1. CuSn₂Sb (space group R3̄m): PBEsol density 7.560 g/cm³, mean distance to the nearest neighbour 2.776 Å, lattice constant a 4.088 Å, lattice constant c 19.25 Å, mean distance from the Cu site to its 6 nearest neighbours 2.685 Å
2. ordered In₀.₂Ga₀.₈P (space group Imm2): PBEsol (remark: without LO-TO splitting) highest zone-center phonon 377 cm⁻¹
3. ilmenite-type ZnSnO3 (space group R-3), +3.6% uniaxial strain along [0001], other dimensions held: optB88-vdW theoretical band gap 1.24 eV; vs measured: unstrained ZnSnO3 (R-3): band gap 3.7 eV (powder, optical absorption)
4. magnesium cyanamide (space group P6₃/mmc), strained +2.25% in shear between [11̄00] and [112̄0]: PBEsol (remark: without LO-TO splitting) highest zone-center phonon 2281 cm⁻¹
5. Zr₃S₅Te (space group P3m1): rVV10 lowest optical phonon at the zone centre (negative if imaginary) 21.97 cm⁻¹
6. ordered Mg₀.₄Zn₀.₆S₀.₆Te₀.₄ (space group R3m): PBEsol+D3(BJ) theoretical band gap 0.40 eV
7. Al2Sn4O11 (space group P-1): r²SCAN+D3(BJ) shear modulus (Hill average) 70.89 GPa, Young's modulus (Hill average) 184.8 GPa, Poisson's ratio (Hill average) 0.303
8. Ni₂CuAl (space group P4/mmm): TM volume 11.1 Å³ per atom
9. CoPdCu₂N (space group P4/mmm), (001) in-plane biaxial strain of -4.5%, no out-of-plane cell relaxation: AM05 theoretical band gap 0.00 eV
10. Si3Te4 (space group R-3m): LDA (remark: doubtful) density of states within about 0.2 eV of the Fermi level 0.512 states/eV per atom
11. WRuCoIr (space group Pmmm): r2SCAN lowest optical phonon at the zone centre (negative if imaginary) 95.16 cm⁻¹
12. ordered Sr₁.₅Ca₀.₅PbSnO₆ (space group P1): PBEsol static dielectric constant 20.9